VNbF6 (space group I4/mmm, No. 139), +0.5% uniaxial strain along [110] / LDA / magnetic moment: 0.00 μB/atom
Ga2MnSe4 (space group I-4, No. 82) / PBEsol+SOC / magnetic moment: 0.71 μB/atom
NiPt (space group P4/mmm), on the lattice of RuPt / AM05 / magnetic moment: 0.56 μB/atom; vs measured: unstrained Ni0.5Pt0.5 (alloy, Fm-3m): saturation moment per atom = 0.22 μB (average moment per atom)
Mn2SrSb2 (space group P-3m1, No. 164), +1% biaxial strain in the (0001) plane / HSE06 (remark: not the ground state; doubtful: it relaxed to a cell whose proportions differ from the given one's by over 8%) / magnetic moment: 2.00 μB/atom
TiZr2V (space group F-43m) / OFR2 (remark: doubtful) / magnetic moment: 0.17 μB/atom
MoTeS4 (space group P2/m, No. 10) / vdW-DF-cx / magnetic moment: 0.24 μB/atom
AgCoEr (space group Imma, No. 74) / HSE12 / magnetic moment: 1.65 μB/atom
SnV (space group R-3m, No. 166), on the lattice of SiSn / r2SCAN / magnetic moment: 0.81 μB/atom